Simulation summary

MACE-MPA-0 (machine-learned potential) predicts that Hf5Hg (space group P4/mmm) has a bulk modulus of 106 GPa. WC+SOC predicts that FeCu2Sn4 (space group I4/mmm) has a computed band gap of 0.0 eV. r²SCAN predicts that Eu2FeH6 (space group Fm-3m) (-0.5% biaxial strain parallel to (001)) has a volume of 11 Å³/atom. GGA-PBEsol gives titanium nitride (space group P63/mmc) (initially wurtzite) a phonon-limited resistivity at 300 K of 17 μΩ cm. As measured, TiN (Fm-3m) has a resistivity of 25 μΩ cm (bulk). r²SCAN predicts that SrBeSi2As4 (space group I-4) has an energy of formation of -0.2 eV/atom. GGA-PBEsol gives HfTa2Zr3N6 (space group P-6m2) (lattice fixed to that of HfTa2Nb3N6) (remark: doubtful) a resistivity from phonons at 300 K (along c) of 16.74 μΩ cm. r²SCAN gives TiNbFe (space group Imma) (remark: without LO-TO splitting) a top optical phonon of 346 cm-1. HISS+SOC predicts that Sb6S3Se2Te4 (space group Cm) (1.5 GPa) has a computed smallest direct gap of 0.288 eV. HSE gives Ga3Al2N4P (space group Cm) (-2% biaxial strain parallel to (010)) a computed smallest direct gap of 1.895 eV, an energy relative to the unstrained cell of 11.68 meV/atom and a mean in-plane stress, positive in tension of -7.680 GPa. r²SCAN gives MgLaCu2Ge2 (space group P-3m1) (lattice fixed to that of MgLaPd2Ge2) a resistivity from phonons at 300 K (in the basal plane) of 28.40 μΩ cm, a resistivity from phonons at 300 K (along c) of 25.66 μΩ cm, an electron-phonon coupling constant λ of 0.418 and an electrons' mean free path at 300 K of 6.812 nm. HSE predicts that Ga3AlN4 (space group R3m) ([11-20] axis strained uniaxially by +1.6%) has a computed smallest direct gap of 3.340 eV, an energy relative to the unstrained cell of 2.656 meV/atom and a uniaxial stress, positive in tension of 4.745 GPa. In experiments on Ga3AlN4 (alloy, P63mc), the band gap is 3.95 eV (film, 106 nm, 300 K, spectroscopic ellipsometry). GW (G0W0 from r2SCAN) gives Tl3GaO4Cl4 (space group Fmm2) a computed band gap of 2.0 eV.